First-principles data

Compound, Space group, System, Method, Volume [Å³ per atom], observed
Cs2WTlF6, Fm-3m, -, PET-MAD-S 1.6 (machine-learned potential), 21, -
TaNb3C3, R3m, +0.5% equibiaxial strain in (0001), PBE, 13, -
Fe2Co3O5, C2/m, -, PBE+U, 10, -
TiMo3N4, P-6m2, under uniaxial strain of -0.8% in the [11-20] direction, MACE-MPA-0 (machine-learned potential), 10, -
Ni, Fm-3m, no spin, PBEsol, 10, Ni (Fm-3m): volume 10.94 Å³/atom (diffraction)
Ge4SSeTe2, Pmm2, -, PET-MAD-S 1.6 (machine-learned potential), 25, -
GeBiSbTe4, R3m, +0.8% uniaxial strain along [1-100], rev-vdW-DF2, 31, -
α-NaAlO2, R-3m, -, PET-OMat-S (machine-learned potential), 10, -